HSE06 predicts that double perovskite lanthanum magnesium titanate has a calculated lowest direct bandgap of 4.94 eV.
HSE06 predicts that Cd2Ta2O7 in Fd-3m has a calculated lowest direct bandgap of 4.11 eV, a calculated E_g (with SOC) of 3.64 eV, a crystallographic density D_x of 8.27 g/cm3 and an energy relative to the most stable decomposition products of -24 meV atom⁻¹. As measured, it has a band gap of 3.35 eV.
r2SCAN+rVV10 gives CsK4Cl5 in C2/m a calculated lowest direct bandgap of 4.79 eV.
HSE06 predicts that lanthanum(III) fluoride (LaF3) in Pmmn has a calculated lowest direct bandgap of 9.19 eV, a crystallographic density D_x of 5.95 g/cm3 and an energy relative to the most stable decomposition products of 104 meV atom⁻¹. In experiments on LaF3 (P-3c1), the band gap is 9.7 eV. In experiments on LaF3 (hexagonal, P-3c1), the density is 5.9 g/cm³ (298 K).
r2SCAN+U gives Cs2CrVF6 in C2/m a calculated lowest direct bandgap of 2.53 eV.
HSE06 predicts that Tl4InO2Br3 in P-4m2 has a calculated lowest direct bandgap of 1.77 eV.
HSE06 gives LiLuO2 in I41/amd a calculated lowest direct bandgap of 5.89 eV.
HSE06 gives CsAuS in Cmcm a calculated lowest direct bandgap of 2.97 eV.
r2SCAN gives RbLi2F3 in Pnma a calculated lowest direct bandgap of 7.59 eV.
HSE06 predicts that Cd2ZnAsI3 in Amm2 has a calculated lowest direct bandgap of 2.04 eV.
r2SCAN+U predicts that Mn2TiTcO6 in R3 has a calculated lowest direct bandgap of 2.07 eV.
PBE gives sodium gadolinium tetrafluoride (NaGdF4) in P3 a calculated lowest direct bandgap of 4.65 eV.
r2SCAN+rVV10 gives lutetium sesquiselenide (Lu2Se3) in C2/m a calculated lowest direct bandgap of 1.04 eV.
r2SCAN+U gives K3Mn2Sc2F13 in I4/mmm a calculated lowest direct bandgap of 3.65 eV.
HSE06 gives wurtzite lithium iodide a calculated lowest direct bandgap of 5.47 eV. Measurements on LiI (P63mc) find an optical gap of 6.12 eV (film, exciton spectrum).
HSE06 gives monoclinic gadolinium sesquioxide in C2/m a calculated lowest direct bandgap of 5.50 eV and a crystallographic density D_x of 8.31 g/cm3. Experiment gives it an optical gap of 5.1 eV (roughly, at an unstated temperature, by electron energy-loss spectroscopy, on a thinned polycrystal) and a density of 8.298 g/cm³ (monoclinic).
HSEsol predicts that AgGaSiS4 in I222 has a calculated lowest direct bandgap of 3.48 eV, a crystallographic density D_x of 3.48 g/cm3 and an energy relative to the most stable decomposition products of 69 meV atom⁻¹.
HSE06 gives RuSi4P4 in Cc a calculated lowest direct bandgap of 2.15 eV.
HSE06 gives zinc hexathiohypodiphosphate (Zn2P2S6) in C2/m a calculated lowest direct bandgap of 3.57 eV.
HSE06 gives RaSr2Cl6 in Immm a calculated lowest direct bandgap of 6.68 eV.
r2SCAN predicts that barite-type barium beryllium fluoride has a calculated lowest direct bandgap of 8.73 eV.
r2SCAN+U predicts that CoHfBr5F in P21 has a calculated lowest direct bandgap of 2.81 eV.
HSE06 gives kyawthuite (bismuth antimonate) in C2/c a calculated lowest direct bandgap of 4.41 eV.
HSE06 predicts that K2Hg2NiSe4 in C2/m has a calculated lowest direct bandgap of 2.07 eV.